DFT results

RbHSO4 [P2_1/c] was studied in GGA-PBEsol, where its cell volume per atom equals 14.6 Å³ per atom.
Within PBEsol+D3(BJ), AlGa6N2As5 [Cm] is found to have a cell volume per atom of 18.6 Å³ per atom.
Within Stillinger-Weber (force field), Zn6SeS2Te3 [P31m] is found to have a cell volume per atom of 24.7 Å³ per atom.
Al3ScO6 [R3] was studied in r²SCAN, where its cell volume per atom equals 9.2 Å³ per atom.
hcp Cu (+2% biaxial strain in the (0001) plane) was studied in GFN1-xTB (tight binding), where its cell volume per atom equals 14.2 Å³ per atom. When unstrained Cu (Fm-3m) is measured, the volume is 11.50 Å³/atom (diffraction).
TiWCN [P2/m] was studied in PET-OMat-S (machine-learned potential), where its cell volume per atom equals 10.0 Å³ per atom.
Within MACE-MPA-0 (machine-learned potential), Pb2CdSSe2 [Immm] is found to have a cell volume per atom of 27.2 Å³ per atom.
Within GGA-PBE, GaZn2Mn3 [P4/mmm] is found to have a cell volume per atom of 13.5 Å³ per atom.
orthorhombic PbCsBr3 [Pnma] was studied in GGA-PBEsol, where its cell volume per atom equals 36.7 Å³ per atom. As measured, it has a volume of 39.66 Å³/atom (293 K, diffraction).
WSnO5 [I4mm] was studied in MACE-MPA-0 (machine-learned potential), where its cell volume per atom equals 19.4 Å³ per atom.
Within GGA-PBE, Mo2Ti2C3Si [P6_3/mmc] is found to have a cell volume per atom of 11.7 Å³ per atom.
Within GGA-PBE, NiCoSi2 [Pmc2_1] (at 3 GPa) is found to have a cell volume per atom of 11.8 Å³ per atom.
H2CdSnO4 [Pm] was studied in MACE-MPA-0 (machine-learned potential), where its cell volume per atom equals 10.6 Å³ per atom.
NbTiN2 [P4/mmm] (+2% uniaxial strain along [100]) was studied in rVV10, where its cell volume per atom equals 10.6 Å³ per atom.
Hf3SnO8 [Pmm2] was studied in GGA-PBEsol, where its cell volume per atom equals 11.1 Å³ per atom.
Nb2Ta2HfC5 [R-3m] (-1.5% biaxial strain in the (0001) plane) was studied in GGA-PBE, where its cell volume per atom equals 11.2 Å³ per atom.